Calculated properties

| compound | symmetry | system | theory | remark | atomic volume [Å³ per atom] | expt. |
|---|---|---|---|---|---|---|
| simple cubic Sb | - | pressure: 3 GPa | r²SCAN | - | 28.1 | Sb (Pm-3m) at ambient pressure: volume 31.55 Å³/atom (diffraction) |
| LiCaTl2 | F-43m | - | GGA-PBEsol | - | 24.8 | - |
| Au3Ag3In2 | Pmm2 | - | PET-MAD-S 1.6 (machine-learned potential) | - | 18.9 | - |
| ordered MgSn0.5Si0.5N2 | I-4 | +1.6% [001] uniaxial strain | r²SCAN | - | 12.2 | - |
| Mn2CoNi | P2/m | - | SevenNet-0 (machine-learned potential) | - | 10.7 | - |
| GeGaSbS4 | I-4m2 | - | SevenNet-l3i5 (machine-learned potential) | - | 22.0 | - |
| TiTaWMo | Cmm2 | (010) plane strained biaxially by -1.6% | GGA-PBE | - | 16.3 | - |
| TaMoIr3Co3 | Amm2 | - | GGA-PBEsol | - | 13.1 | - |
| YInAlGaO6 | R3 | - | r²SCAN | - | 10.7 | - |
| wurtzite GaP | - | - | GGA-PBEsol | - | 20.6 | GaP (F-43m): volume 20.24 Å³/atom (diffraction) |
| ordered Ta0.5Nb0.5C | P-6m2 | +1% [11-20] uniaxial strain | GGA-PBEsol | - | 12.9 | - |
| Ti3Mo3CN5 | P3m1 | - | GGA-PBE | - | 9.9 | - |
| In2GaNAs2 | P3m1 | - | GGA-PBEsol | - | 21.8 | - |
| Mo3Ni | Pm-3m | - | MACE-MPA-0 (machine-learned potential) | - | 14.4 | - |
| SnC | P63mc | - | SevenNet-0 (machine-learned potential) | - | 16.4 | - |
| Cd6SSe5 | P3m1 | - | PET-OMat-S (machine-learned potential) | - | 29.3 | - |
| YNbO4 | Cmmm | - | MACE-MPA-0 (machine-learned potential) | - | 13.8 | YNbO4 (C2/c): volume 12.22 Å³/atom (diffraction) |
| ScTaO4 | Pnc2 | - | PET-OMat-S (machine-learned potential) | - | 12.0 | - |
| MoCrGe2S2 | P2/m | (001) plane strained biaxially by +3% | PET-OMat-S (machine-learned potential) | - | 18.2 | - |
| ordered Hf0.5Zr0.5O2 | R-3m | pressure: 2 GPa | GGA-PBEsol | - | 10.7 | - |
| VMoN2 | P-6m2 | -0.5% biaxial strain in the (0001) plane | PET-OMAD-S (machine-learned potential) | - | 9.0 | - |
| YScInN3 | I4mm | - | PET-OMat-S (machine-learned potential) | - | 13.2 | - |
| ordered AlAs0.875Sb0.125 | Pm | - | PET-OMat-S (machine-learned potential) | - | 24.3 | - |
| Cs2CuBiF6 | P4/mmm | - | GGA-PBEsol | - | 20.0 | - |
| In3GaN3As | P3m1 | (11-20) plane strained biaxially by +2% | SevenNet-0 (machine-learned potential) | doubtful: it relaxed to a cell whose proportions differ from the given one's by over 8% | 17.7 | - |
| MoSeTe | P-6m2 | (0001) plane strained biaxially by +1.2% | rev-vdW-DF2 | - | 23.2 | - |
| VNbSi2 | R-3m | - | GGA-PBEsol | - | 15.2 | - |
| HfNb4C5 | R-3m | +2.4% biaxial strain in the (0001) plane | r2SCAN+rVV10 | - | 11.8 | - |
| SrSc2PbO6 | P4/mmm | pressure: 6 GPa | GGA-PBEsol | - | 13.1 | - |
| SnGeSi6 | P-42m | - | GGA-PBEsol | - | 21.9 | - |
| SnSiO4 | Pc | - | rigid-ion Morse (force field) | doubtful: it relaxed to a cell whose proportions differ from the given one's by over 8% | 16.6 | - |
| ordered Sn0.3125Ge0.6875 | Pmm2 | (010) plane strained biaxially by +0.75% | GFN1-xTB (tight binding) | - | 26.8 | - |